{"formula": "Zn₂Ag₁₃ (010) surface", "sg": "P1̄", "xc": "r2SCAN", "remark": "on (010), O next to Ag and Zn, H to Ag", "H₂O dissociated-state energy with the fragments next to each other (r2SCAN meta-GGA) [eV]": -0.10}
{"formula": "K12BaY13SbS25", "sg": "R3", "case": "neutral S vacancy", "xc": "r2SCAN", "total magnetic moment change ΔM upon vacancy formation [μ_B]": 0.00}
{"formula": "TaAsO₄", "sg": "P2₁/c", "xc": "r2SCAN", "calculated E_gap [eV]": 3.10}
{"formula": "Ta₂Al₂Zn₃CaO₁₂", "sg": "Pn3̄", "case": "Va(O)⁰ center, at the O-rich extreme", "xc": "r2SCAN", "formation energy [eV]": 5.88}
{"formula": "Sn₂InRh₂Sb", "sg": "Fmm2", "xc": "r2SCAN", "bulk modulus [GPa]": 121}
{"formula": "Th₂MoO₁₂As₂", "sg": "C2/c", "xc": "r2SCAN", "cell volume per atom [Å³/atom]": 17.3}
{"formula": "Ti₁₀Sr₁₂GeSiO₃₆", "sg": "P2/m", "xc": "r2SCAN", "cell volume per atom [Å³/atom]": 11.7}
{"formula": "FeNd₂NaO₆", "sg": "P2₁", "xc": "r2SCAN+U", "remark": "4f moments left out", "largest atomic magnetic moment [μ_B]": 2.72, "magnetic polarization J [T]": 0.00, "energy change from FM to the most stable non-FM ordering [meV per magnetic atom]": -3}
{"formula": "Mo₃Nb₃In₂O₁₂ (100) surface", "sg": "Pmm2", "xc": "PET-MAD", "E_ads(H₂, molecular) (MLIP energies and geometries) [eV]": -0.16}
{"formula": "MgSiP₂", "sg": "Pna2₁", "lab value": "MgSiP2 (chalcopyrite, I-42d): band gap 2.34 eV (UV-vis-NIR transmittance)", "xc": "r2SCAN", "calculated E_gap [eV]": 2.12}
{"formula": "Sn₂₉Ni₁₆La₁₂Sr₄Sb₃", "sg": "Cmm2", "xc": "r2SCAN", "cell volume per atom [Å³/atom]": 23.8}
{"formula": "LaBr₂", "sg": "P3̄m1", "xc": "r2SCAN+rVV10", "remark": "the magnetic order is undecided", "net magnetic moment μ [μB per atom]": 0.00}